[PBE+D3(BJ)] ordered W0.25Mo0.75S2 (P-6m2), -0.5% equibiaxial strain in (0001): εzz (z normal to the (0001) plane) = 0.172 %
[PBE+D3(BJ)] titanium disulfide (P-3m1), +3% equibiaxial strain in (0001) (remark: without LO-TO splitting): ω_max(Γ) = 354 cm⁻¹
[r2SCAN+rVV10] Zr3Te4 (R-3m): density of states within about 0.2 eV of the Fermi energy = 0.725 states/eV per atom
[PET-OMat-S (machine-learned potential)] TiSi4C5 (P3m1): bulk modulus K = 191 GPa
[PBEsol] α-manganese telluride: highest spin magnetic moment among all atomic sites = 4.252 Bohr magnetons; vs experimental value: ordered moment = 4.8 μB (hexagonal NiAs type, for Mn, neutron diffraction)
[PBE+D3(BJ)] AuAgBr2 (P3m1), under 2 GPa: mean atomic volume = 24.6 Å³ per atom
[PET-OMat-S (machine-learned potential)] Na4RbK3Se4 (P-43m): lowest optical phonon frequency at Γ (imaginary shown as negative) = 24.52 cm⁻¹
[SevenNet-0 (machine-learned potential)] Al3Ni3PtCo (Pm): GH = 51.84 GPa, aggregate Young's modulus Y (VRH) = 141.1 GPa
[PET-OMat-S+D3(BJ) (machine-learned potential)] ordered W0.5Mo0.5Se2 (P-6m2), -0.8% equibiaxial strain in (0001): mean atomic volume = 19.7 Å³ per atom
[r²SCAN] alpha-SnCN2H5I3 (Amm2), +3% strain along [010], no Poisson relaxation: effective mass of electrons = 0.20 m₀
[PBE] Sn2HgAu9 (C2), +3% biaxial strain parallel to (001), zero out-of-plane strain (remark: doubtful): energy relative to the unstrained structure = 19.28 meV atom⁻¹
[PET-OMat-S (machine-learned potential)] PtWTi2Si4 (Pm): GH = 57.84 GPa, aggregate Young's modulus Y (VRH) = 154.4 GPa
[PBE] beta-Ge3N4 (P63/m), -0.5% biaxial strain in the (0001) plane: energy relative to the unstrained structure = 0.974 meV atom⁻¹, half-trace of the in-plane stress tensor (compression negative) = -1.975 GPa, harmonic mean of the directional hole effective masses = 1.663 m₀
[GFN1-xTB (tight binding)] rutile titanium dioxide: effective mass of electrons = 1.16 m₀; vs experimental value: TiO2 (anatase, I41/amd): electron mass = 1 m_e (approximate)
[PBEsol] cinnabar HgTe (P3121), at 1 GPa (remark: without LO-TO splitting): ω_max(Γ) = 166 cm⁻¹; vs experimental value: HgTe (zinc blende, F-43m): highest zone-centre phonon = 116 cm⁻¹ (film, 1.5 K, resonant Raman scattering)
[PBE+D4] ordered InP0.8As0.2 (I-4m2), +0.75% equibiaxial strain in (001) (remark: doubtful: the gap is so narrow that the bands may be inverted): harmonic mean of the directional hole effective masses = 0.066 m₀
[rev-vdW-DF2] h-boron nitride, under uniaxial strain of +1% in the [1-100] direction: mean atomic volume = 9.0 Å³ per atom; vs experimental value: unstrained BN (P63/mmc): volume = 9.04 Å³/atom (diffraction)
[PET-OMat-S (machine-learned potential)] Li2Sb2O3Te3 (R3), under uniaxial strain of -1% in the [0001] direction: energy relative to the unstrained structure = 0.418 meV atom⁻¹, tension-positive uniaxial stress = -0.623 GPa
[PBEsol] arsenic pentaselenide (Fdd2), same cell size and shape as P2Se5: mean distance to the closest neighbouring atom = 2.376 Å, average As-site bond length (4 nearest neighbors) = 2.544 Å
[LDA] CSi3 (P-4m2), under 6 GPa: density of states at the Fermi energy = 0.140 states/eV per atom
[BLYP] TaNaSe3 (R3c) (remark: doubtful: it includes the strain energy of another functional's geometry): enthalpy of formation = -0.79 eV/atom
[MACE-MPA-0 (machine-learned potential)] HfMoN2 (P-3m1), -2% biaxial strain in the (10-10) plane: mean atomic volume = 11.1 Å³ per atom
[r²SCAN] ordered GeS0.25Se0.75 (Pmmm) (remark: doubtful: it includes the strain energy of another functional's geometry): enthalpy of formation = -0.13 eV/atom
[revTPSS] CdMg3O4 (Pm): mean atomic volume = 13.1 Å³ per atom